{"formula": "Fe6GaGe", "sg": "P4/mmm", "case": "under biaxial strain of -1.5% in the (001) plane", "xc": "PBEsol+DMFT", "maximum dynamically screened moment of a d shell in the paramagnetic state [μB]": 1.642, "largest equal-time local magnetic moment of any d shell [μB]": 2.240}
{"formula": "TaNbCo3Cu", "sg": "R3m", "xc": "PBEsol+DMFT", "maximum dynamically screened moment of a d shell in the paramagnetic state [μB]": 0.259, "largest equal-time local magnetic moment of any d shell [μB]": 1.759, "mass enhancement factor": 1.367}
{"formula": "Na2ScRuO6", "sg": "P4/mmm", "case": "P4/mmm ordering, 67% unlike pairs", "xc": "hybrid DFT (HSE06)", "largest local magnetic moment (spin contribution) [μB]": 0.621}
{"formula": "BaMg2LaCu", "sg": "P4/mmm", "xc": "PBEsol+SOC", "electronic density of states near the Fermi level (within about 0.2 eV) [states/eV per atom]": 1.046}
{"formula": "Cu2CdTiTe4", "sg": "I-42m", "xc": "hybrid DFT (HSE06)", "computed min. direct gap [eV]": 1.355}
{"formula": "KOsAlH6", "sg": "P312", "xc": "MACE-MPA-0 (machine-learned potential)", "volume per atom [Å³ per atom]": 11.7}
{"formula": "BaPbHf2O6", "sg": "Pmm2", "case": "+6.75% [001]/[010] shear strain", "xc": "DFT (r2SCAN)", "remark": "doubtful", "hole eff. mass (directional harmonic avg.) [m_e]": 1.631}
{"formula": "87R-SiC", "case": "under biaxial strain of +2.4% in the (0001) plane", "xc": "hybrid DFT (HSE06)", "volume per atom [Å³ per atom]": 10.7, "experiment": "unstrained SiC (R3m): volume 10.34 Å³/atom (diffraction)"}
{"formula": "PbNb6S16", "sg": "Amm2", "case": "pressure: 4 GPa", "xc": "GFN1-xTB (tight binding)", "remark": "doubtful: it relaxed to a cell whose proportions differ from the given one's by over 8%", "computed VBM–CBM gap [eV]": 0.00}
{"formula": "SrGeN2O8", "sg": "C2/m", "xc": "DFT (PBEsol)", "remark": "doubtful", "hole eff. mass (directional harmonic avg.) [m_e]": 2.036}
{"formula": "Co", "sg": "Fm-3m", "case": "spins parallel", "xc": "DFT (LDA)", "electronic density of states near the Fermi level (within about 0.4 eV) [states/eV per atom]": 1.134, "electron spin polarization in an energy window around E_F [%]": -60.54, "largest local magnetic moment (spin contribution) [μB]": 1.650, "experiment": "Co (cubic close-packed (fcc), nanocrystalline, Fm-3m): ordered moment 1.8 μB (film, 21.6 nm, for Co, 300 K, SQUID magnetometry)"}
{"formula": "rock-salt KBr", "sg": "Fm-3m", "case": "-3% uniaxial strain along [111]", "xc": "DD-RSH-CAM", "computed min. direct gap [eV]": 7.576, "experiment": "unstrained KBr (NaCl structure, Fm-3m): band gap 7.5 eV (approximate value)"}